First-principles data

## Cu
WC results
density of states within about 0.2 eV of the Fermi level: 0.300 states/eV per atom
mean Fermi velocity: 10.86 10⁵ m/s

## B1 NaF
r²SCAN+D3(BJ)-ATM results
remark: without LO-TO splitting
highest zone-center phonon frequency: 270 cm⁻¹
experimental value: highest zone-centre phonon = 250.5 cm⁻¹

## K2TaNbO6 in P4mm, tetragonal, -1% (001) biaxial strain
r2SCAN results
remark: doubtful
mean electron effective mass: 0.44 electron masses

## ZnHgSTe in R3m, rhombohedral
MACE-MPA-0 (machine-learned potential) results
lowest optical phonon at the zone centre (negative if imaginary): 28.33 cm⁻¹

## La4Y2O9 in C2/m, monoclinic, -1.5% (001) biaxial strain
r2SCAN results
mean electron effective mass: 1.23 electron masses

## Ti2CSi in Pmmn
PBE results
volume: 13.3 Å³ per atom

## ScInAlN3 in Cm, Cm order with 29% unlike pairs
PBEsol results
mean electron effective mass: 0.24 electron masses

## SrZrTe3 in P63/mmc, hexagonal, in the BaZrTe3 lattice
PBEsol results
remark: doubtful
density of states within about 0.2 eV of the Fermi level: 0.416 states/eV per atom